ordered W0.25Mo0.75Te2 in Pmm2, #25, (010) in-plane biaxial strain of -1%; rVV10; volume: 26.2 Å³ per atom
ordered TiSi0.625Ge0.375 in P2/m, #10, (001) in-plane biaxial strain of +3%; r2SCAN; density of states within about 0.4 eV of the Fermi level: 0.527 states/eV per atom
Co4SnSb12 in Im-3; PBE; largest spin moment on one atom: 0.000 μB
Na2Mn2AsSb in P4mm, -1.5% biaxial strain in the (001) plane; PET-OMat-S (machine-learned potential) (remark: doubtful: it relaxed to a cell whose proportions differ from the given one's by over 8%); energy relative to the unstrained cell: 1.904 meV/atom; mean in-plane stress, positive in tension: -1.075 GPa
NiIrRu2 in Pmm2, #25, +1.5% strain along [100], no Poisson relaxation; PBEsol; calculated band gap: 0.00 eV
KAsF6 in R-3; r2SCAN+rVV10; calculated smallest direct gap: 6.405 eV
Mo2Ta2O11 in R-3m, #166; PBE+D3(BJ); lowest optical phonon at the zone centre (negative if imaginary): 14.31 cm⁻¹
3C-SiC, (001) in-plane biaxial strain of +2%; non-SCC DFTB (tight binding); lowest optical phonon at the zone centre (negative if imaginary): 630.6 cm⁻¹
PdCoFe2 in P4/mmm, #123, under uniaxial strain of +1.6% in the [100] direction; r2SCAN; net magnetic moment: 2.10 μB per atom
GaScYN3 in P3m1, #156, (0001) plane strained biaxially by -3.6%, remaining dimensions unchanged; revPBE+SOC; calculated band gap: 0.68 eV
MoN in P6_3/mmc, #194, +1.5% [11-20]/[1-100] shear strain; MACE-MPA-0 (machine-learned potential); energy relative to the unstrained cell: 1.370 meV/atom; shear stress: 2.948 GPa
ordered Mg0.75Cd0.125Zn0.125O in C2/m, #12, under uniaxial strain of +1.5% in the [100] direction; PBE; volume: 10.3 Å³ per atom
Cu2La in P6/mmm, #191; PBEsol; density: 7.434 g/cm³; mean distance to the nearest neighbour: 2.679 Å; lattice constant a: 4.276 Å; lattice constant c: 3.753 Å; mean distance from the Cu site to its 3 nearest neighbours: 2.469 Å [experiment: a = 4.346, c = 3.82 Å (300 K, powder X-ray diffraction)]
spinel WNa2O4, under uniaxial strain of -4.5% in the [111] direction; LDA; mean electron effective mass: 0.52 electron masses
SiO2 in Pnma, #62; PBEsol; density: 2.679 g/cm³; mean distance to the nearest neighbour: 1.654 Å; lattice constant a: 5.432 Å; lattice constant b: 3.532 Å; lattice constant c: 7.762 Å; shortest distance from Si to another atom: 1.616 Å [experiment: SiO2 (amorphous, silica glass): density 2.21 g/cm³]
ordered Na0.5Li0.5S in P3m1, #156, P3m1 ordering, 75% unlike pairs; PBE; calculated band gap: 1.01 eV
ordered Hg0.5Zn0.5S in P6_3mc, #186; rSCAN; calculated smallest direct gap: 0.644 eV
ordered SnSe0.5Te0.5 in R-3m, #166, under an applied pressure of 3 GPa; PBE (remark: without LO-TO splitting); highest zone-center phonon frequency: 134 cm⁻¹
In3Ga2P3As2 in Imm2, -0.75% biaxial strain in the (010) plane; LDA; hole mass (harmonic mean over directions): 0.087 m_e; energy relative to the unstrained cell: 1.205 meV/atom; mean in-plane stress, positive in tension: -1.097 GPa
PdK2Cl4 in P4/mmm, #123, (001) in-plane biaxial strain of +0.75%; r2SCAN; energy relative to the unstrained cell: 0.153 meV/atom; mean in-plane stress, positive in tension: 0.245 GPa
paraelectric NbLiO3, (0001) in-plane biaxial strain of +1%; MS2; calculated smallest direct gap: 2.800 eV [experiment: unstrained NbLiO3 (R3c): smallest direct gap 4.3 eV (single crystal, 298 K, direct transition)]
Si3GeSn2 in I-4m2, #119, under an applied pressure of 3 GPa; PBE+D3(BJ); volume: 24.2 Å³ per atom
rock-salt HfN in Fm-3m, #225; WC; elastic constant C44: 122.1 GPa; Poisson's ratio (Hill average): 0.256; longitudinal speed of sound in a polycrystal: 5.983 km/s; transverse speed of sound in a polycrystal: 3.426 km/s; elastic Debye temperature: 502.8 K [experiment: C44 150 GPa (rock salt), Poisson's ratio 0.25 (cubic), Debye temperature 291 K (NaCl type, 298 K, diffraction, X-ray Debye-Waller factors)]
In3AgAs2Se2 in P-4m2, #115; r2SCAN (remark: doubtful: so small a gap may close between the k-points); calculated band gap: 0.03 eV